Calculated properties

compound & symmetry & case & observed & method & volume [Å3/atom] \\
\hline
rhombohedral KSbF$_6$ & R$\bar{3}$, #148 & - & - & r²SCAN & 18.3 \\
triclinic N$_2$H$_8$S$_2$O$_5$ & P1, #1 & - & N2H8S2O5 (Pnma): volume 9.61 Å³/atom (diffraction) & r2SCAN+D4 & 9.8 \\
LuYCl6 & Amm2 & - & - & r2SCAN0 & 24.5 \\
tetragonal PbF$_3$ & P4$_2$/mcm, #132 & - & - & r²SCAN & 15.9 \\
triclinic Cs$_2$Pa(O$_2$)F$_5$ & P1, #1 & - & - & r²SCAN & 19.3 \\
monoclinic AlSbTe & Pm, #6 & - & - & r2SCANh & 36.0 \\
trigonal Co$_2$AlSi$_2$ & P$\bar{3}$m1, #164 & - & - & GGA-PBE & 12.4 \\
rhombohedral Cd$_2$MnUO$_6$ & R3, #146 & - & - & r2SCAN+U & 13.6 \\
orthorhombic NaOCN & Fdd2, #43 & - & - & GGA-PBE & 16.8 \\
monoclinic Ba$_5$SrO$_2$(CO$_4$)$_2$ & C2, #5 & - & - & r²SCAN & 15.4 \\
I$_5$La$_4$Os & No. 12 & - & - & r2SCAN+rVV10 & 38.4 \\
orthorhombic ZnInSnN$_3$ & C222, #21 & - & - & r²SCAN & 14.2 \\
tetragonal LiBaCuS$_2$ & P4/nmm, #129 & - & - & r2SCAN+rVV10 & 19.4 \\
orthorhombic Li$_2$EuYbSb$_2$ & Pmn2$_1$, #31 & - & - & r²SCAN & 24.9 \\
Ni$_{4}$DyP$_{2}$ & P4$_{2}$/mnm & - & - & GGA-PBE & 13.0 \\
Fe2CrBr6 & Pnnm & - & - & r2SCAN+U+rVV10 & 25.4 \\
LaPdO3 & R-3c & - & LaPdO3 (Pnma): volume 12.86 Å³/atom (diffraction) & r²SCAN & 12.8 \\
orthorhombic OsO$_2$F & C222$_1$, #20 & - & - & r²SCAN & 11.3 \\
orthorhombic NaCuZrS$_3$ & Cmcm, #63 & - & - & r2SCAN+rVV10 & 19.1 \\
triclinic CuCd$_2$Mn$_3$O$_8$ & P$\bar{1}$, #2 & - & - & r²SCAN & 11.6 \\
orthorhombic Ca$_5$Pt$_3$Au$_2$ & Cmcm, #63 & - & - & r²SCAN & 23.8 \\
tetragonal MnSc$_2$O$_2$I$_4$ & P$\bar{4}$m2, #115 & - & - & r2SCAN+rVV10 & 25.4 \\
K2NaAlP2 & Ibam & - & - & r2SCANh & 25.1 \\
Cs6Tl2Pb7 & P1 & - & - & r²SCAN & 52.0 \\
orthorhombic Rb$_5$Nb$_4$VO$_{15}$ & Pma2, #28 & - & - & r2SCAN+rVV10 & 14.8 \\
tetragonal TlDyF$_4$ & P4/mmm, #123 & - & - & r²SCAN & 16.2 \\
LaHf2N3 & P-3m1 & no spin & - & r²SCAN & 13.4 \\
monoclinic Na$_3$Cr$_3$Ti$_2$O$_{10}$ & Cm, #8 & - & - & r2SCAN+U & 11.6 \\
hexagonal Sr$_2$RhGa$_3$ & P6/mmm, #191 & - & - & r²SCAN & 25.0 \\
monoclinic SrV$_4$O$_{10}$ & C2/m, #12 & - & - & r2SCAN+U & 15.6 \\
rhombohedral ThPt$_5$Ge & R$\bar{3}$, #148 & spin polarization neglected & - & r²SCAN & 17.8 \\
ErCl3 & Cmcm & - & - & vdW-DF3-opt2 & 22.9 \\